First-principles data

HSE06 gives B19 TiAu (-3% biaxial strain in the (100) plane) a density of states within about 0.2 eV of the Fermi level of 0.505 states/eV per atom, a spin polarisation near the Fermi level of -12.63 %, a largest spin moment on one atom of 1.090 μB, an energy relative to the unstrained cell of 31.37 meV/atom and a mean in-plane stress, positive in tension of -10.59 GPa. Experiment gives TiAu (Pmma) an ordered moment of 0.15 μB (for Ti, at 2 K, by neutron diffraction, on a polycrystal). EAM (force field) gives hexagonal CoAl3 (space group P6_3/mmc) (remark: without LO-TO splitting) a highest zone-center phonon of 275 cm⁻¹. WC gives orthorhombic CsAg2Br3 (space group Immm) a volume of 31.0 Å³ per atom. MACE-MPA-0 (machine-learned potential) gives monoclinic CrAu5 (space group P2/m) (remark: not the ground state) a lowest optical phonon at the zone centre (negative if imaginary) of 64.18 cm⁻¹.